Calculations on SrMg₃SnN₄ (strontium magnesium tin nitride) (space group Cm, no. 8) with r²SCANh yield an ε(0) of 17.
With r²SCAN+rVV10, we obtain for the (021) surface of Cs2Rb2O (space group Pbam) (remark: perhaps lowered by a distortion) a surface energy of 0.1 J m-2.
Calculations on MnSb2O6 (space group P-31m) with r²SCAN+U yield a net spin moment of 0.0 μ_B/atom. In experiments on MnSb2O6 (P-31m), the saturation moment per atom is 0.5444 μB (powder, in a saturating field, 2.4 K, pulsed-field magnetisation up to 25 T).
With r2SCAN, we obtain for Ba4SrO5 (space group R-3m) a crystal density of 5.83 g/cc, an energy above the lowest-energy combination of other phases of 15 meV atom⁻¹ and an energy of cohesion of 5.20 eV per atom.
With r2SCAN, we obtain for Th₂NiC₂ (thorium nickel carbide) (space group I4/mmm, no. 139) a mean atomic volume of 17 Å³/atom.
With r²SCAN+rVV10, we obtain for Cr₂SiO₄ (space group Fddd, no. 70) a crystal density of 4.34 g/cc, an energy above the lowest-energy combination of other phases of 113 meV atom⁻¹ and an energy of cohesion of 5.77 eV per atom.
With HSE06+D3, we obtain for ReTe₂ (rhenium telluride) (space group P1̄, no. 2) a net spin moment of 0.0 μ_B/atom.
With r2SCAN, we obtain for CaNd₂ZrN₄ (calcium neodymium zirconium nitride) (space group Fmm2, no. 42) (remark: without LO-TO splitting) a highest-frequency Γ mode without LO–TO splitting of 540 1/cm.
With r²SCAN+rVV10, for the best-conducting or the mean polarisation, we obtain for Ba2Ni2Zn (space group R-3m) a first plasmon energy E_p (best-conducting or mean polarisation) of 6.15 eV.
Calculations on Ca₂AlF₇ (calcium aluminum fluoride) (space group Pnma, no. 62) with r²SCAN+rVV10 yield a mean atomic volume of 13 Å³/atom. In the lab, it shows a volume of 12.84 Å³/atom (diffraction).
With PBEsol, we obtain for Co₅Ga₆ intermetallic (space group Immm, no. 71) a computed band-gap energy of 0.0 eV.
Calculations on Lu₂CoGa₈ intermetallic (space group P4/mmm, no. 123) (wavelength: 633, thickness: 10) with r2SCAN yield a b* (yellowness/blueness) of 1, a C* (CIE L*C*h) of 1, a solar-weighted absorptance of a planar surface of 35 %, a visible light transmittance of a film 10 nm thick of 14 %, a photon-energy span of the hyperbolic band of 0.00 eV and a ΔR between polarizations at 633 nm of 4 points.